O4 Si1 Sn1 (space group F-43m)
functional: MACE-MPA-0+D3(BJ) (machine-learned potential)
remark: without LO-TO splitting
top zone-centre optical mode: 1045 cm-1

epsilon-FeSi
functional: LDA
remark: without LO-TO splitting
top zone-centre optical mode: 487 cm-1
observed: highest zone-centre phonon 454 cm⁻¹ (cubic B20, single crystal, 4 K, far-infrared reflectivity)

C4 Si3 Ti1 (space group P3m1)
functional: SevenNet-0 (machine-learned potential)
remark: without LO-TO splitting
top zone-centre optical mode: 835 cm-1

ReO3-type WO3, uniaxial [111] strain of -2.4%
functional: PBE
remark: without LO-TO splitting
top zone-centre optical mode: 572 cm-1

Hf1 O4 Te1 (space group Cmmm)
functional: MACE-MPA-0+D3(BJ) (machine-learned potential)
remark: without LO-TO splitting
top zone-centre optical mode: 659 cm-1

Co1 Cu3 Fe2 Pt2 (space group Pmm2)
functional: PET-OMat-S (machine-learned potential)
remark: without LO-TO splitting
top zone-centre optical mode: 241 cm-1

Cs2 I3 Rb1 (space group I4/mmm), uniaxial [001] strain of +3%
functional: PBE
remark: without LO-TO splitting
top zone-centre optical mode: 63 cm-1

Cd2AsCl (space group P3m1), +1.2% biaxial strain in the (0001) plane
functional: PBE
remark: without LO-TO splitting
top zone-centre optical mode: 195 cm-1

Ga1 Lu3 O6 (space group R3)
functional: SevenNet-l3i5 (machine-learned potential)
remark: without LO-TO splitting
top zone-centre optical mode: 607 cm-1

Al3 N4 Sc1 (space group P-43m)
functional: PBEsol
remark: without LO-TO splitting
top zone-centre optical mode: 708 cm-1

1T-SnSe2, biaxial ε∥ = -1.5%, (0001) plane
functional: SevenNet-0+D3(BJ) (machine-learned potential)
remark: without LO-TO splitting
top zone-centre optical mode: 202 cm-1

Se1 Te1 Zn2 (space group P3m1), biaxial ε∥ = +0.75%, (11-20) plane
functional: Stillinger-Weber (force field)
remark: without LO-TO splitting
top zone-centre optical mode: 312 cm-1

Al1 As1 In2 Sb2 (space group P3m1), biaxial ε∥ = +2.4%, (0001) plane
functional: PBE
remark: without LO-TO splitting
top zone-centre optical mode: 327 cm-1

Pd1 Pt1 (space group P4/mmm), lattice parameters set to PdNi values
functional: EAM (force field)
remark: without LO-TO splitting
top zone-centre optical mode: 243 cm-1

Ge4 Si3 Sn1 (space group P-43m)
functional: PBE
remark: without LO-TO splitting
top zone-centre optical mode: 376 cm-1

Al1 N1 (space group Fm-3m)
functional: revTPSS
remark: without LO-TO splitting
top zone-centre optical mode: 457 cm-1
observed: Al1 N1 (F-43m): highest zone-centre phonon 646 cm⁻¹ (film, infrared spectroscopic ellipsometry)